Calculated properties

Calculations on hexagonal TlNiF3 (P63/mmc) with r2SCAN+U yield a first-neighbor distance r(Ni–F) of 2.01 Å and a first-neighbor distance r(Tl–F) of 2.91 Å.
Calculations on Ac5Bi2O10Cl (C2/m) with r2SCAN yield a mean atomic volume of 19.6 Å^3/atom.
With r2SCAN, we obtain for orthorhombic SrCu6Zn6 (Immm) an avg. Bader vol. (Sr) of 16.8 Å3, an avg. Bader vol. (Cu) of 14.0 Å3 and an avg. Bader vol. (Zn) of 14.6 Å3.
With r2SCAN+rVV10, we obtain for monoclinic C8H16FeN4Na2O4S2 (P2_1/c) a first-neighbor distance r(Na–N) of 2.39 Å.
Calculations on tetragonal Ba2ScAg3Bi4 (P-4m2) with r2SCAN+rVV10 yield an elastic modulus c11 of 69.2 GPa, an elastic modulus c12 of 31.6 GPa, an elastic modulus c13 of 41.8 GPa, an elastic modulus c33 of 72.6 GPa, an elastic modulus c44 of 22.6 GPa and an elastic modulus c66 of 19.0 GPa.
With r2SCAN, we obtain for hexagonal Sc3IrIn3Si2 (P-62m) an imaginary part of the dielectric constant due to interband transitions at 3 eV of 20 and an imaginary part of the dielectric constant due to interband transitions at 5 eV of 10.
Calculations on triclinic SbClF8 (P-1) with r2SCAN+rVV10 yield an avg. Bader vol. (Sb) of 8.2 Å3, an avg. Bader vol. (Cl) of 14.2 Å3 and an avg. Bader vol. (F) of 14.7 Å3.
With r2SCAN, we obtain for tetragonal GaGe4V20S40 (I-4) a formation enthalpy of -1.06 eV/atom.
With r2SCAN, we obtain for Mn3Ru4Ga (Pmmm) a Vzz at the Ga nucleus of -2.32 ×10²¹ V/m², an asymmetry parameter η of the Ga EFG tensor of 0.90, a magnitude of the Ga quadrupole coupling constant of 9.57 MHz and a Ga NQR frequency ν_NQR (highest line) of 5.39 MHz.
With r2SCAN, we obtain for rhombohedral Sr2Rh3Cu (R-3m) a Vzz at the Sr nucleus of -0.86 ×10²¹ V/m², an asymmetry parameter η of the Sr EFG tensor of 0.00, a magnitude of the Sr quadrupole coupling constant of 6.38 MHz, a Sr NQR frequency ν_NQR (highest line) of 1.06 MHz, a Vzz at the Rh nucleus of 5.64 ×10²¹ V/m² and an asymmetry parameter η of the Rh EFG tensor of 0.55.
With r2SCAN, we obtain for Sc2MgZn16 (R3m) a Sc 3d partial density of states at the Fermi level per eV per Sc atom of 0.90 and a Zn 3d partial density of states at the Fermi level per eV per Zn atom of 0.006.
With r2SCAN+rVV10, we obtain for monoclinic Cs3BAs2 (C2/c) an electron density-of-states effective mass of 1.2 m_e, an effective density of states for electrons at T = 300 K of 3.4e+19 per cm³, a splitting between the lowest and second-lowest conduction bands of 0.26 eV, an effective mass of a hole (m*h) of 3.1 m_e, a m*_DOS,h of 5.8 m_e and a valence-band effective DOS at 300 K of 3.5e+20 per cm³.
Calculations on CaRuB (P-6m2) with r2SCAN yield an imaginary part of the dielectric constant due to interband transitions at 0.5 eV of 0.01, an imaginary part of the dielectric constant due to interband transitions at 0.75 eV of 0.25, an imaginary part of the dielectric constant due to interband transitions at 1 eV of 3.6, an imaginary part of the dielectric constant due to interband transitions at 1.25 eV of 9.8, an imaginary part of the dielectric constant due to interband transitions at 1.5 eV of 11 and an imaginary part of the dielectric constant due to interband transitions at 2 eV of 19.
With r2SCAN, we obtain for monoclinic Ba8Ir2Au (C2/m) a formation enthalpy of -0.26 eV/atom.
Calculations on ScZrCo (Cm) with r2SCAN yield a largest spin magnetic moment in an atom-centered sphere of 0.98 μB.
Calculations on Y2Rh2ZnAl (Ibam) with r2SCAN yield a first-neighbor distance r(Rh–Al) of 2.53 Å, a first-neighbor distance r(Rh–Zn) of 2.65 Å and a first-neighbor distance r(Y–Rh) of 2.91 Å.
Calculations on monoclinic BaCuSiTe3 (Pc) with r2SCAN+rVV10 yield a me* (20° from [100]) of 0.44 m_e, an electron effective mass along a direction 20° from the reciprocal axis c* of 1.7 m_e and a b-axis electron effective mass of 5.8 m_e.
With r2SCAN, we obtain for tetragonal RhGa4Al (I4/mcm) an ε1 at 633 nm of 11 and an optical dielectric constant (imaginary part, 633 nm) of 25.
With r2SCAN+rVV10, we obtain for Bi3As (Pmm2) a theoretical energy band gap of 0.00 eV.
With r2SCAN+rVV10, we obtain for triclinic C22H28Cd2Cl2N4O6 (P-1) an elastic modulus c44 of 4.7 GPa, an elastic modulus c55 of 8.8 GPa, an elastic modulus c66 of 2.7 GPa, an elastic modulus c14 of 2.2 GPa, an elastic modulus c15 of -1.6 GPa and an elastic modulus c16 of -1.3 GPa.
Calculations on Sc2Zn3Al (Fmmm) with r2SCAN yield an avg. Bader vol. (Sc) of 12.1 Å3, an avg. Bader vol. (Zn) of 21.1 Å3 and an avg. Bader vol. (Al) of 17.2 Å3.
With r2SCAN+rVV10, we obtain for CuAlBr2Cl2 (C2) a first-neighbor distance r(Al–Cl) of 2.16 Å, a first-neighbor distance r(Al–Br) of 2.31 Å and a first-neighbor distance r(Cu–Cl) of 2.32 Å.
With r2SCAN, we obtain for tetragonal Mn2CoAu (P4/mmm) an avg. Im ε_inter for λ from 800 to 2500 nm of 38.
Calculations on hexagonal Tl3SeI (P6_3/mmc) with r2SCAN+rVV10 shifted to the HSE06 gap yield a static index of refraction (electronic only) of 2.91, a high-frequency dielectric constant of 8.49, a refractive index at a wavelength of 589 nm of 3.47, a long-wavelength refractive-index anisotropy of 0.275, a birefringence at 589 nm of 0.325 and a direct optical absorption onset E_onset at 1 μm⁻¹ of 1.55 eV.
Calculations on orthorhombic Ru5RhGa6 (Immm) with r2SCAN yield a formation enthalpy of -0.41 eV/atom.
With r2SCAN, we obtain for Er2O2(CN2) (P-3m1) an effective hole mass parallel to the ab plane of 2.6 m_e and a mh* along c of 3.7 m_e.
Calculations on tetragonal Hf2Pd9Ga (P4/mmm) with r2SCAN yield a plasma frequency of 2.96 eV, an rms band velocity at the Fermi level of 5.18 ×10⁵ m/s, an interconnect figure of merit ρλ of 31.2 ×10⁻¹⁶ Ω m², a plasma frequency along the direction where it is lowest of 2.64 eV, a Drude plasma energy (maximum over directions) of 3.11 eV and a ρ0λ along the best axis of 28.3 ×10⁻¹⁶ Ω m².
Calculations on tetragonal Ba2FeO3F (P4/nmm) with r2SCAN yield a mean combined spin moment of each Fe atom and the polarization it induces of 4.73 μB.
With r2SCAN, we obtain for monoclinic Hf3Ni7P4 (C2/m) a Hf 5d PDOS per atom integrated over occupied states of 3.3, a mean energy of the filled hafnium 5d states measured from the Fermi level of -3.62 eV, a Ni 3d PDOS per atom integrated over occupied states of 8.8, a mean energy of the filled nickel 3d states measured from the Fermi level of -2.52 eV, a P 3p PDOS per atom integrated over occupied states of 3.9 and a mean energy of the filled phosphorus 3p states measured from the Fermi level of -5.53 eV.
When Cu9V4O18Cl2 (P-1) is measured, the volume is 13.40 Å³/atom (diffraction). With r2SCAN, we obtain for yaroshevskite (Cu9V4O18Cl2) a mean atomic volume of 13.4 Å^3/atom.
With r2SCAN, we obtain for orthorhombic TiNiB3 (Cmcm) a magnitude of the Ni quadrupole coupling constant of 10.1 MHz and a Ni NQR frequency ν_NQR (highest line) of 5.20 MHz.
With r2SCAN, we obtain for Fe4CoRh3 (P4/mmm) a Fe 3d partial density of states at the Fermi level per eV per Fe atom of 1.10, a Co 3d partial density of states at the Fermi level per eV per Co atom of 0.20 and a Rh 4d partial density of states at the Fermi level per eV per Rh atom of 0.31.